CoBaSO (Cmcm), +2.25% uniaxial strain along [010]; DFT (PBEsol); lattice parameter along the a axis 3.851 Å; b lattice parameter 12.78 Å; c lattice constant 5.997 Å; crystallographic density D_x 5.498 g/cm3; average nearest-neighbor distance ⟨d_NN⟩ 2.229 Å; minimum distance from S to its nearest neighbors 2.264 Å [lab value: CoBaSO (Cmcm): a = 3.988, b = 12.755, c = 6.107 Å (X-ray powder diffraction, on the paper's own axes)]
SnAuSc2 (F-43m); PET-MAD-S 1.6 (machine-learned potential) (remark: without LO-TO splitting); highest phonon wavenumber at q = 0 (without LO–TO splitting) 188 cm-1
TaInPCl, sheet, +3% biaxial strain in its plane; DFT (PBE); lowest optical phonon frequency at Γ (imaginary shown as negative) 18.19 cm-1
ordered AlAs0.5Sb0.5 (P3m1); DFT (PBE); lowest optical phonon frequency at Γ (imaginary shown as negative) 55.50 cm-1